First-principles data

With DFT (LDA), we obtain for a (100)-oriented surface of ZrNiSi [Imm2] (film thickness 5.9 Å) a density of electronic states g(E) within roughly 0.2 eV on either side of the Fermi level of 0.791 states/eV per atom. Calculations on the (11-20) surface of BaCuBi [P-6m2] (9.3 Å film) with PET-MAD-S 1.6 (machine-learned potential) yield a surface energy σ of 0.71 J m-2. With DFT-PBEsol, we obtain for AuInTe4 [P-1] a density of electronic states g(E) within roughly 0.4 eV on either side of the Fermi level of 0.493 states/eV per atom, a G_VRH of 19.03 GPa, a VRH Young's modulus of 50.66 GPa, a νH of 0.331, a polycrystalline longitudinal elastic wave velocity vl of 3.020 km/s and a speed of sound (shear waves, polycrystal) of 1.518 km/s. Calculations on the (110) surface of Y2CoAl [P4/mmm] (4.8 Å film) with DFT-r2SCAN yield a magnetic moment of 0.04 μB/atom. Calculations on the (11-20) surface of CuGePS [R3m] (3.7 Å film) with HISS yield an E_vac − E_VBM of 6.28 eV. With PET-OMAD-S (machine-learned potential), we obtain for CdSbSe₂I [C2/m] a bulk elastic modulus of 32 GPa. With OFR2, we obtain for a Ga-on-B substitution (site 3 of 4) in FeCo₂NiB₄ [Pm] (1 in every 16 substituted) a density of electronic states g(E) within roughly 0.4 eV on either side of the Fermi level of 0.424 states/eV per atom. With PET-OMat-S (machine-learned potential), we obtain for a neutral Mn vacancy defect (site 1 of 2) in RuMn₃S₆ [R3̄] (relative to the pure elements, supercell of 30 atoms) (remark: not the ground state) a formation energy E_f of 1.99 eV. With DFT-r2SCAN, we obtain for SnGe₄S₃Te₂ [R3m] (remark: doubtful: it includes the strain energy of another functional's geometry) an E_form of -0.12 eV per atom. Calculations on MnB [Cmcm] with SOGGA yield a magnetic moment of 0.88 μB/atom. In experiments on MnB (Cmcm), the saturation moment per atom is 0.77 μB (10 K, vibrating-sample magnetometry). Calculations on YUO4 [I41/amd] with DFT-PBEsol (remark: doubtful) yield a density of electronic states g(E) within roughly 0.4 eV on either side of the Fermi level of 0.789 states/eV per atom and a spin polarization near EF of 80.52 %. With SG4, we obtain for the (101) surface of Pd5AgZn4 [P4/mmm] (11.4 Å film) a density of electronic states g(E) within roughly 0.2 eV on either side of the Fermi level of 0.304 states/eV per atom. With DFT-HSE06, we obtain for a (110)-oriented surface of MnRh₅In₄ [P4/mmm] (film thickness 4.5 Å) a magnetic moment of 0.52 μB/atom. Calculations on the (110) surface of AuAlS2 [P2/c] (12.6 Å film) with DFT-HSE06 yield a surface energy σ of 0.58 J m-2. Calculations on potassium chromite [P6₃/mmc] with PBEsol+U (remark: not the ground state) yield a maximum site-projected spin moment of 2.941 μ_B. With PET-OMat-S (machine-learned potential), we obtain for Hf₂Zr₂Ti₃N₇ [R3m] a second-order elastic constant C44 of 166.3 GPa and a νH of 0.256.